DFT results

| Crystal | Space group | System | Theory | Result | expt. |
|---|---|---|---|---|---|
| Rh | Fm-3m | (100) surface | r²SCAN | electron work function 5.10 eV | work function 5.3 eV (single crystal, (100) face, recommended value from a review of measurements) |
| BaGa2Mg2N4 | P4/m, tetragonal | - | r²SCAN+U ΔSCF, scaled to measurement | est. first 4f-to-5d transition energy of Ce(III) in absorption 2.26 eV | - |
| O24Pb8SnTi3Zr4 | I4mm, tetragonal | - | r²SCANh | computed Eg (with SOC) 3.16 eV; D_calc 8.13 g/cc; decomposition energy ΔEd (compound minus competing phases) 41 meV per atom | - |
| Ag3In2 | P-3m1 | - | r²SCAN | average volume per atom 21.1 Å³/atom | - |
| Ba4O12Ru3Zr | R-3m, rhombohedral | - | r²SCAN | E_form -2.45 eV/atom | - |
| CrGe2 | P6222 | no spin | r²SCAN | D_calc 8.02 g/cc; E_coh per atom 3.50 eV/atom | - |
| SnVO4 | Cmmm | - | HSE06 (on a learned potential's structures, which DFT didn't relax again where its forces were small, with any size correction from that potential's own relaxations, and in HSE06's lattice) | Em (H_i, 3D, HSE06) 1.585 eV | - |
| (0001)-oriented MgSb2Te4 surface | R-3m, rhombohedral | - | the study of adsorption in HSE06 (starting from r²SCAN+rVV10's structures) | CO adsorption energy (HSE06) 0.01 eV | - |
| GeSb2Te4 | R3m, rhombohedral | - | r²SCAN+rVV10 | D_calc 6.30 g/cc; decomposition energy ΔEd (compound minus competing phases) 15 meV per atom; E_coh per atom 2.91 eV/atom | GeSb2Te4 (stable, layered, R-3m): density 6.467 g/cm³ (calculated from lattice parameters) |
| In8Ga7Al16RuO48 | C2 | - | r²SCAN | bulk modulus K 121 GPa | - |
| BaCa2Si3O9 | P-1 | - | HSE06 | computed minimum direct band gap 6.50 eV; computed Eg (with SOC) 6.50 eV; D_calc 3.68 g/cc; decomposition energy ΔEd (compound minus competing phases) 4 meV per atom | density 3.73 g/cm³ (walstromite, synthetic, X-ray cell) |
| La3Ni4P4 | Immm, orthorhombic | - | r²SCAN+rVV10 | E_form -1.19 eV/atom | - |
| GaYZn3 | I4mm, tetragonal | - | r²SCAN | average volume per atom 17.8 Å³/atom | - |
| Bi4Cs2Se7 | P2_1/m, monoclinic | neutral Se vacancy (V_Se), Se-rich | r²SCAN | formation energy 1.87 eV | - |
| FeNi7 | P4/mmm, tetragonal | - | r²SCAN | magnetization M 0.99 μB per atom | - |
| Pd13B2 | P-1 | - | r²SCAN | modulus of rigidity 42 GPa; E 116 GPa | - |